Calculated properties

| Formula | Space group | Case | Method | Largest local spin magnetic moment μ_spin [μ_B] | observed |
|---|---|---|---|---|---|
| FeNiO₂ | C2/m | - | LDA | 3.157 | - |
| ReAg₂Cl₆ | R3̄ | -1.6% biaxial strain in the (0001) plane | HSE06@PBE | 2.130 | - |
| Li₂MgMn₃O₈ | R3̄m | - | r2SCAN | 2.573 | Li2MgMn3O8 (cation-ordered cubic spinel, P4332): ordered moment 3 μB (powder, for Mn, 1.8 K, SQUID magnetisation isotherm up to 7 T) |
| Mg2PrCu9 | P63/mmc | - | r2SCAN+D3(BJ) | 0.442 | - |
| Ru₂Co₄InAl | R3̄m | - | PBE | 1.542 | - |
| MnGeO₄ | Cmmm | - | revPBE | 2.603 | - |
| Ca2CoF6 | Cmce | - | r2SCAN | 2.750 | - |
| Ni2Mn3O8 | Cmce | - | PBE+U | 3.090 | - |